Formula & Space group & System & experiment & Method & Remark & Heat of formation [eV per atom] \\
\hline
Na$_{3}$Li$_{5}$Se$_{4}$ & P$\bar{4}$3m, no. 215 & - & - & r²SCAN+D3(BJ) & - & -1.3 \\
InSbTe$_{3}$ & R3m, no. 160 & - & - & PET-MAD-S 1.6 (machine-learned potential) & doubtful: it includes the strain energy of another functional's geometry & -0.3 \\
HfNb$_{2}$TiC$_{4}$ & C2/m, no. 12 & - & - & GGA-PBEsol & - & -0.8 \\
zirconium nitride & P6$_{3}$/mmc, no. 194 & - & ZrN (Fm-3m): formation enthalpy = -87 kcal/mol (298 K) & GGA-PBEsol & - & -1.9 \\
GeIn2Te4 & R3m & - & - & LDA & - & -0.2 \\
Ge$_{4}$TeS$_{3}$ & - & free-standing 2D crystal & - & GGA-PBEsol & doubtful: it includes the strain energy of another functional's geometry & -0.1 \\
HfZrCoNi3Si4 & P2 & - & - & LDA & doubtful: it includes the strain energy of another functional's geometry & -0.9 \\
Pd$_{2}$GeSi & P2$_{1}$/m, no. 11 & - & - & GGA-PBE & doubtful: it includes the strain energy of another functional's geometry & -0.5 \\
thortveitite-type Mg2As2O7 & C2/m & - & - & r²SCAN & - & -2.1 \\
CdZnS2 & P3m1 & - & - & GGA-PBE & - & -0.7 \\
YScGa$_{2}$N$_{4}$ & P2/m, no. 10 & - & - & SevenNet-l3i5 (machine-learned potential) & - & -0.9 \\
sinoite (disilicon dinitride oxide) & - & - & formation enthalpy = -925 kJ/mol (sinoite, 298.15 K) & PBE+D3(BJ) & doubtful: it includes the strain energy of another functional's geometry & -1.7 \\
Mg$_{3}$Al$_{2}$S$_{6}$ & Pnnm, no. 58 & - & - & GGA-PBE & - & -1.3 \\
α-tin monoxide & - & free-standing 2D crystal, thickness 1 layer & - & vdW-DF-C09 & - & -1.3 \\
Pd6SiGe2 & P-6 & - & - & r²SCAN & doubtful: it includes the strain energy of another functional's geometry & -0.6 \\
rubidium aluminate & Pna2$_{1}$, no. 33 & - & - & MACE-MPA-0 (machine-learned potential) & - & -2.7 \\
SrCaGe & Pnma, no. 62 & - & - & PET-OMat-S (machine-learned potential) & - & -0.6 \\
zinc-blende CdTe & F-43m & - & formation enthalpy = -92.5 kJ/mol (single crystal, 298 K) & LDA & doubtful: it includes the strain energy of another functional's geometry & -0.3 \\
SnGe$_{2}$Bi$_{3}$Sb$_{3}$Se$_{12}$ & - & free-standing 2D crystal & - & MACE-MPA-0 (machine-learned potential) & - & -0.3 \\
HfZrS$_{4}$ & P2/m, no. 10 & - & - & r²SCAN+rVV10 & doubtful: it includes the strain energy of another functional's geometry & -1.9 \\
TiSn$_{3}$S$_{4}$Se$_{4}$ & C2/m, no. 12 & - & - & LDA & doubtful: it includes the strain energy of another functional's geometry & -0.6 \\
HfTaB$_{4}$ & Immm, no. 71 & - & - & GGA-PBE & doubtful: it includes the strain energy of another functional's geometry & -0.8 \\
dicalcium silicide & Fm$\bar{3}$m, no. 225 & - & Ca2Si (Pnma): formation enthalpy = -168 kJ/mol, or -0.5804 eV/atom (powder, 298 K, Knudsen effusion mass spectrometry and microbalance) & r²SCAN & - & -0.5 \\
GeSiO$_{4}$ & C222$_{1}$, no. 20 & - & - & r²SCAN & doubtful: it includes the strain energy of another functional's geometry & -2.4 \\
dinickel boride & I4/mcm, no. 140 & - & formation enthalpy = -63.8 kJ/mol (tetragonal, 298 K) & GGA-PBE & - & -0.3 \\
In$_{3}$AsSb$_{2}$ & P3m1, no. 156 & - & - & GGA-PBEsol & - & -0.1 \\
CoNiGeSi & P2$_{1}$, no. 4 & - & - & PW91 & doubtful: it includes the strain energy of another functional's geometry & -0.3 \\
LuInGaAlO$_{6}$ & Cm, no. 8 & - & - & PBE+D3(BJ) & doubtful: it includes the strain energy of another functional's geometry & -2.5 \\
Ta$_{2}$NbSi$_{6}$ & C222, no. 21 & - & - & GGA-PBE & - & -0.5 \\
AlCu & C2/m, no. 12 & - & AlCu (η2, C2/m): formation enthalpy = -39.9 kJ/mol & GGA-PBE & - & -0.1 \\
MgCdZn$_{2}$S$_{4}$ & R3m, no. 160 & - & - & PET-OMAD-S (machine-learned potential) & - & -0.9 \\
TiVSiGe & Cm, no. 8 & - & - & LDA & doubtful: it includes the strain energy of another functional's geometry & -0.4 \\